DFT results

[r²SCAN+rVV10] Cs₂Ba₂SrO₄ [P3m1]: energy of formation = -2.3 eV/atom
[r2SCAN] ScRhZrRuTe₂ [R3m], (11-20) surface plane: adsorption energy of whole CH4 in r2SCAN = -0.25 eV
[PBEsol] KZn₇Pd₇NbF₄₈ [P1]: energy of formation = -1.8 eV/atom
[r2SCAN] ordered Hf₀.₅Ti₀.₅N [P6₃/mmc]: volume = 11 Å³/atom
[r2SCAN] UHf₃C₄ [Cmmm], (010) surface plane: adsorption energy of whole NH3 in r2SCAN = -1.00 eV
[r2SCAN] Cu₂MgGeSe₄ [I-42m]: volume = 23 Å³/atom
[r2SCAN] CuIrO₂ [R-3m]: bulk modulus = 197 GPa
[learned potential, on a structure that it relaxed and DFT didn't] Mg₂Pd₂Al [I4/mmm], (001) surface plane: adsorption energy of H by a learned potential, on a structure that it relaxed and DFT didn't = -0.05 eV, adsorption energy of CO by a learned potential, on a structure that it relaxed and DFT didn't = -0.37 eV, adsorption energy of H less that of CO by a learned potential, on a structure that it relaxed and DFT didn't = 0.32 eV
[r2SCAN] CsLiMg6(BF4)14 [P-3]: bulk modulus = 4 GPa
[HSE06] LaAl₂N₃ [Cmc2₁]: calculated band gap = 2.8 eV
[r2SCAN] CuHgBeAlTe₄ [Pc]: net moment = 0.0 μB/atom
[an optimally tuned hybrid with spin-orbit coupling] Ca3CuGa2P3S [R3m]: calculated band gap = 0.8 eV
[r2SCAN] LaAlSi₂S₆ [R3]: density = 2.93 g/cm³, energy above competing phases = 154 meV/atom, cohesive energy = 4.62 eV/atom
[r2SCAN] NbGaSb [P4/nmm], (100) surface plane (remark: on (100), next to Nb): barrier to splitting gaseous CH4 in r2SCAN = 0.15 eV, barrier to splitting adsorbed CH4 in r2SCAN = 0.46 eV, transition-state energy for splitting CH4 in r2SCAN = 0.15 eV, energy of CH4's fragments side by side in r2SCAN = -0.81 eV
[HSE06] Sr₇Ru₁₂O₃₆(O₂)₂ [C2/m]: calculated band gap = 1.7 eV
[HSE06] GdSBr [Pmmn]: calculated band gap = 3.8 eV
[r2SCAN] Ca₃Al₂Te₂O₁₂ [P1], (01-1) surface plane: surface energy = 1.3 J/m2
[r2SCAN] Mg26O25 [P4/mmm]: bulk modulus = 155 GPa
[r2SCAN] Zr₄Mn₃Fe₃Pd₂ [P-6m2]: mean energy of a set of vacancies = 2.22 eV
[an estimate of Ce³⁺'s light (PBEsol ΔSCF and a learned potential's force constants, scaled to measurement)] GdH9C6O9 [P21]: estimated energy of Ce³⁺'s 5d-4f emission = 3.53 eV
[r2SCAN] LiB₄ [P2/m]: bulk modulus = 134 GPa
[HSE06] Zn₂NiRe₂TeO₁₄ [P-3]: calculated least direct gap = 2.67 eV, calculated band gap with spin-orbit coupling = 2.67 eV
[r2SCAN] FeCr₃N₄ [P4/mmm], neutral V_N, N-rich: defect formation energy = 0.6 eV
[r²SCAN+rVV10] LiZnSnSbO₆ [R3]: bulk modulus = 134 GPa